crystal, symmetry, system, theory, result, measured
ordered Na0.75Li0.25Br, "Pm-3m, #221", -, DFT (PBEsol), ΔH_f -1.66 eV atom⁻¹, -
D022 TiAl3, I4/mmm, -, DFT (PBEsol), θ_D from elastic constants 679.7 K, "Debye temperature 681 K (single crystal, 295 K, from elastic constants, ultrasonic velocities)"
Al1 Ga2 N3, "P3m1, #156", "(0001) biaxial strain, ε = +2%", DFT (PBE), cell volume per atom 11.8 Å³/atom, -
Al2PAs, P3m1, +2.4% biaxial strain in the (0001) plane, DFT (PBE), cell volume per atom 23.0 Å³/atom, -